Computed values

We ran HSE06 on monoclinic K3Ca2MoO6 in C2/m, No. 12 and found that its size of the largest magnetic moment inside any molybdenum atomic sphere is 0.53 Bohr magnetons.
When monoclinic PtRhO4 in P2/m, No. 10 is calculated with HSE06, the size of the largest magnetic moment inside any rhodium atomic sphere is 0.48 Bohr magnetons and the size of the largest magnetic moment inside any oxygen atomic sphere is 0.10 Bohr magnetons.
We ran HSE06 on triclinic KCu2TeCl8 in P-1, No. 2 and found that its size of the largest magnetic moment inside any copper atomic sphere is 0.35 Bohr magnetons.
We ran HSE06 on Sr2CuF8 in P-1 and found that its size of the largest magnetic moment inside any fluorine atomic sphere is 0.48 Bohr magnetons.
We ran HSE06 on cubic Ni5AuSe8 in F-43m, No. 216 and found that its size of the largest magnetic moment inside any nickel atomic sphere is 1.30 Bohr magnetons, its size of the largest magnetic moment inside any gold atomic sphere is 0.15 Bohr magnetons and its size of the largest magnetic moment inside any selenium atomic sphere is 0.14 Bohr magnetons.
When TlMnF3 in Pm-3m is calculated with HSE06, the size of the largest magnetic moment inside any manganese atomic sphere is 4.27 Bohr magnetons. Experiment gives it an ordered moment of 4.9 μB (for Mn, neutron powder diffraction).
When Cr2MoF8 in C2/m is calculated with HSE06, the size of the largest magnetic moment inside any chromium atomic sphere is 2.77 Bohr magnetons and the size of the largest magnetic moment inside any molybdenum atomic sphere is 1.73 Bohr magnetons.
We ran HSE06 on triclinic Li3FeRhO5 in P-1, No. 2 and found that its size of the largest magnetic moment inside any iron atomic sphere is 3.98 Bohr magnetons, its size of the largest magnetic moment inside any rhodium atomic sphere is 0.56 Bohr magnetons and its size of the largest magnetic moment inside any oxygen atomic sphere is 0.20 Bohr magnetons.
We ran HSE06 on trigonal Na6Mn3Cl14 in P3, No. 143 and found that its size of the largest magnetic moment inside any manganese atomic sphere is 4.33 Bohr magnetons.
We ran HSE06 on triclinic Fe3(P2O7)2 in P1, No. 1 and found that its size of the largest magnetic moment inside any iron atomic sphere is 4.03 Bohr magnetons and its size of the largest magnetic moment inside any oxygen atomic sphere is 0.12 Bohr magnetons.
When orthorhombic Li2NiH5 in Cmcm, No. 63 is calculated with HSE06, the size of the largest magnetic moment inside any nickel atomic sphere is 0.35 Bohr magnetons.
When triclinic Mn2GaCrO6 in P1, No. 1 is calculated with HSE06, the size of the largest magnetic moment inside any manganese atomic sphere is 3.34 Bohr magnetons and the size of the largest magnetic moment inside any chromium atomic sphere is 2.43 Bohr magnetons.